First-principles data

rhombohedral In5NAs4 (R3m), +6.75% shear strain between [0001] and [1-100] by DFT (PBE) => D(E) averaged from about 0.2 eV below to about 0.2 eV above EF 0.098 states/eV per atom, strain energy 7.757 meV atom⁻¹, tangential stress 1.343 GPa
orthorhombic ordered Ta0.5Nb0.5C (Pmm2) by DFT (PBEsol) => D(E) averaged from about 0.2 eV below to about 0.2 eV above EF 0.811 states/eV per atom, Fermi-surface average of vF 3.546 10⁵ m/s
cubic Ni (Fm-3m) by r2SCAN meta-GGA => D(E) averaged from about 0.2 eV below to about 0.2 eV above EF 1.258 states/eV per atom, Fermi-surface average of vF 3.468 10⁵ m/s, degree of spin polarisation around EF -77.79 %, largest atomic spin magnetic moment 0.769 Bohr magnetons [observed: ordered moment 0.62 μB (for Ni, neutron scattering)]
Pb2Zr2P3Cl3 (P-6m2) by DFT (PBE) (remark: doubtful) => D(E) averaged from about 0.2 eV below to about 0.2 eV above EF 0.502 states/eV per atom